Calculated properties

| compound | symmetry | functional | remark | result | measured |
|---|---|---|---|---|---|
| CuAlSnS4 | Imma | HSE06 | - | calculated direct gap Eg^dir 1.52 eV | - |
| KSbS₂ | No. 15 | HSE06+D3 | - | calculated direct gap Eg^dir 2.12 eV; calculated energy gap including spin-orbit interaction 2.02 eV; density ρ 3.45 g/cm3; ΔE vs. competing phases -22 meV per atom | band gap = 1.67 eV (polycrystal, 300 K, database entry flagged as not calculated), density = 3.19 g/cm³ (direct density measurement) |
| Bi₂MgO₅ | No. 61 | HSE06 | - | calculated direct gap Eg^dir 1.68 eV | - |
| NdSBr | P21/c | HSE06 | 4f levels left out | calculated direct gap Eg^dir 3.56 eV; calculated energy gap including spin-orbit interaction 3.49 eV | - |
| Li7W5O16 | P1 | r2SCAN+U+rVV10 | - | calculated direct gap Eg^dir 1.56 eV | - |
| ZnInGaO4 | R3m | r2SCAN+rVV10 | - | calculated direct gap Eg^dir 1.74 eV | ZnInGaO4 (R-3m): band gap = 3.5 eV (single crystal) |
| Sr₃In₂P₄ | No. 15 | HSE06 | - | calculated direct gap Eg^dir 1.81 eV; calculated energy gap including spin-orbit interaction 1.81 eV | - |
| NaNb3O6 | Immm | HSE06 | - | calculated direct gap Eg^dir 0.76 eV | - |